Task: estimate the GW (G0W0@PBE) result for PtSnS4 (P2/m) (biaxial ε_∥ = -1%, (001) plane).
Answer: theoretical minimum vertical band gap 1.772 eV

Q: What does DFT-PBE give for SnAu5 (R32) (biaxial ε_∥ = -0.75%, (0001) plane)?
A: The electronic density of states near the Fermi level (within about 0.2 eV) is 0.267 states/eV per atom, the energy relative to the unstrained structure is 1.032 meV per atom and the avg. in-plane stress (+ = tension) is -1.228 GPa.

Task: estimate the r²SCAN+D3(BJ) result for GaTlSeTe (P-6m2).
Answer: D_calc 6.482 g/cm³, mean nearest-neighbor separation 2.632 Å, length of lattice vector a 4.102 Å, unit-cell edge length c 16.90 Å and avg. NN distance at the Tl site (4 neighbors) 2.745 Å

Q: What does DFT-PBEsol give for In4N3Cl3 (Cm) (biaxial ε_∥ = +0.5%, (001) plane)?
A: The largest Cl–ligand distance in the first coordination shell is 2.810 Å and the out-of-plane strain normal to (001) is -0.632 %.

Task: estimate the revPBE result for a 2D sheet of GeI2.
Answer: electron affinity (EA) 3.87 eV

Q: What does SevenNet-0 (machine-learned potential) give for VTiO4 (I-4m2)?
A: The frequency of the lowest Γ-point optical mode (negative values denote imaginary frequencies) is -73.22 cm-1.

Q: What does PET-MAD-S 1.6 (machine-learned potential) give for GaIn3N3As (Pm) (uniaxial strain ε = -1.2% along [100])?
A: The volume is 17.0 Å³/atom.

Q: What does LAK give for TiWSi2 (Pmc2_1) (remark: doubtful: it includes the strain energy of another functional's geometry)?
A: The enthalpy of formation is -0.28 eV atom⁻¹.

Q: What does DFT-PBEsol give for VZrSr2O6 (P4/mmm) (biaxial ε_∥ = +1.5%, (001) plane) (remark: doubtful: it includes the strain energy of another functional's geometry)?
A: The energy relative to the unstrained structure is 14.02 meV per atom.

Q: What does DFT-PBE give for cubic VSrO3 (biaxial ε_∥ = -1%, (110) plane) (remark: doubtful)?
A: The magnetic moment per atom is 0.07 μB per atom.

Q: What does MACE-MPA-0 (machine-learned potential) give for Al6P3As2Sb (C2) (applied [010]–[001] shear of +2.4%)?
A: The energy relative to the unstrained structure is 2.128 meV per atom and the shear stress component is 1.246 GPa.

Q: What does DFT-PBE give for ReMoSe4 (P-6m2) (remark: doubtful: it includes the strain energy of another functional's geometry)?
A: The enthalpy of formation is -0.33 eV atom⁻¹.

Q: What does DFT-r2SCAN give for SrMn2As2 (P-3m1) (spins alternating (11-20) planes)?
A: The largest atomic spin magnetic moment is 3.887 μB.
Experimentally, SrMn2As2 (trigonal CaAl2Si2-type, P-3m1) has an ordered moment of 3.6 μB (for Mn, neutron diffraction).

Task: estimate the PBE+D3(BJ) result for ZnO.
Answer: bulk modulus 138 GPa
In experiments on it, the bulk modulus is 142.4 GPa (wurtzite).

Task: estimate the PET-MAD-S 1.6 (machine-learned potential) result for PtRu2Nb (Fm-3m) (remark: doubtful: the cell is unstable against strain in DFT).
Answer: elastic modulus C11 203.6 GPa, elastic modulus C12 265.3 GPa and elastic modulus C44 131.6 GPa

Task: estimate the DFT-PBE result for Ni7Co2Fe3 (Pmmm).
Answer: magnetic moment per atom 1.30 μB per atom

Q: What does SevenNet-0 (machine-learned potential) give for LaPO4 (Cmcm)?
A: The frequency of the lowest Γ-point optical mode (negative values denote imaginary frequencies) is -599.3 cm-1.

Task: estimate the MACE-MPA-0 (machine-learned potential) result for Ni5PtFeMn (P4/mmm).
Answer: elastic modulus C44 131.5 GPa, Poisson's ratio from the Hill-averaged bulk and shear moduli 0.282, speed of sound (longitudinal, polycrystalline) 5.635 km s⁻¹, transverse sound velocity v_t of the polycrystalline aggregate 3.106 km s⁻¹ and Θ_D (elastic) 450.0 K

Q: What does DFT-PBE give for NbTaN2 (Pmmn)?
A: The length of lattice vector a is 3.097 Å, the b-axis lattice constant is 4.365 Å, the unit-cell edge length c is 6.395 Å, the D_calc is 11.60 g/cm³, the mean nearest-neighbor separation is 2.197 Å and the minimum first-shell distance around Nb is 2.198 Å.

Task: estimate the DFT-PBE result for CrCa2O2Cl2 (I4/mmm) (remark: not the ground state).
Answer: magnetic moment per atom 0.57 μB per atom

Q: What does DFT-PBE give for NiFeV6 (Pm-3)?
A: The theoretical energy gap is 0.00 eV.

Task: estimate the DFT (LDA) result for CdZnO2 (P3m1) (-0.75% biaxial strain in the (0001) plane).
Answer: volume 13.4 Å³/atom

Task: estimate the DFT-PBEsol result for hexagonal Gd2O3 (P-3m1) (+0.5% biaxial strain in the (0001) plane).
Answer: volume 13.9 Å³/atom
In the lab, unstrained Gd2O3 (Ia-3) shows a volume of 15.80 Å³/atom (293 K, diffraction).

Task: estimate the DFT-PBE result for monoclinic Li2ZrO3 (C2/c) (-3% biaxial strain in the (001) plane).
Answer: volume 9.9 Å³/atom

Q: What does DFT-PBEsol give for SnSi2O6 (C2) (biaxial ε_∥ = -2.4%, (100) plane)?
A: The theoretical minimum vertical band gap is 3.529 eV.

Task: estimate the CHGNet 0.3.0 (machine-learned potential) result for a sheet of In2GaSe2S (+1.5% uniaxial strain along a shortest lattice vector, other dimensions held).
Answer: energy relative to the unstrained structure 0.485 meV per atom and in-plane uniaxial stress (+ tensile, − compressive) 0.229 N/m

Q: What does DFT-PBEsol give for AgCo (P-6m2) (remark: doubtful)?
A: The magnetic moment per atom is 0.90 μB per atom.

Task: estimate the DFT-r2SCAN result for a sheet of CdZnCl4 (+0.5% biaxial strain in its plane).
Answer: ionization potential (IP) 8.30 eV

Task: estimate the MACE-MPA-0 (machine-learned potential) result for Ta2HfC3 (I4/mmm).
Answer: volume 11.6 Å³/atom

Task: estimate the Stillinger-Weber (force field) result for HgCd2S3 (I-4m2) (biaxial ε_∥ = -1%, (001) plane).
Answer: frequency of the lowest Γ-point optical mode (negative values denote imaginary frequencies) 81.58 cm-1

Task: estimate the DFT-PBE result for AlW (R-3m).
Answer: volume 15.8 Å³/atom

Q: What does DFT-PBE give for Pd3Fe2Mn (P4/mmm) (applied [001]–[100] shear of +4.5%)?
A: The magnetic moment per atom is 1.82 μB per atom.